Simulation summary

Calculations on hexagonal Ni5Pt (P-6m2, hexagonal) (ε_biax = -1.5% in the (0001) plane) with GGA-PBEsol yield a total magnetic moment per atom of 0.59 μB/atom. Calculations on monoclinic ordered FeTaTe0.5Se2.5 (Pm, monoclinic) with rev-vdW-DF2 (remark: not the ground state) yield a total magnetic moment per atom of 0.48 μB/atom. With HSE06, we obtain for orthorhombic MnSr2O3 (Immm, orthorhombic) (lattice parameters set to Sr2CuO3 values) a total magnetic moment per atom of 0.61 μB/atom. Calculations on monoclinic Al4PdCu3Zr4 (P2/m, monoclinic) with r²SCAN yield a total magnetic moment per atom of 0.33 μB/atom. In the lab, CoFeTiSi (F-43m) shows a saturation moment per atom of 0.3108 μB (magnetometry). Calculations on cubic CoFeTiSi (F-43m, cubic) with BEEF-vdW yield a total magnetic moment per atom of 0.25 μB/atom. With GGA-PBEsol, we obtain for Sr2Co2GaGe (P4mm) (on the lattice of Sr2Ir2GaGe) a total magnetic moment per atom of 0.12 μB/atom. With WC, we obtain for cubic Ni2Mo (Fd-3m, cubic) (lattice parameters set to NbNi2 values) a total magnetic moment per atom of 0.00 μB/atom. With SOGGA, we obtain for rhombohedral BiOsBa2O6 (R-3, rhombohedral) (ε_[1-100] = +1.5%, uniaxial) (remark: not the ground state) a total magnetic moment per atom of 0.30 μB/atom. Calculations on tetragonal Ni2PdMn (P4/mmm, tetragonal) with r²SCAN+SOC yield a total magnetic moment per atom of 1.37 μB/atom. With r²SCAN+rVV10, we obtain for tetragonal RhSc4Mg3 (P4/mmm, tetragonal) (remark: doubtful) a total magnetic moment per atom of 0.04 μB/atom. With LDA, we obtain for hexagonal TiN (P-6m2, hexagonal) a total magnetic moment per atom of 0.00 μB/atom. Measurements on BiFeO3 (perovskite) find a saturation moment per atom of 0.01 μB (in a saturating field, 5 K, weak ferromagnetism of canted antiferromagnet, epitaxial film, SQUID magnetometry). Calculations on rhombohedral BiFeO3 (R3c) (-1% biaxial strain in the (10-10) plane) with AM05 yield a total magnetic moment per atom of 0.00 μB/atom. With AM05, we obtain for tetragonal Al3CuCoIr (P4mm, tetragonal) a total magnetic moment per atom of 0.04 μB/atom. Calculations on cubic SnCuAgTi (F-43m, cubic) (lattice parameters set to TiRhCuSn values) with SCAN (remark: doubtful) yield a total magnetic moment per atom of 0.00 μB/atom. Calculations on monoclinic Mn3HgSTe3 (C2, monoclinic) with HSE06 yield a total magnetic moment per atom of 0.00 μB/atom. With GGA-PBEsol, we obtain for orthorhombic FeCoB2 (Amm2, orthorhombic) a total magnetic moment per atom of 0.16 μB/atom.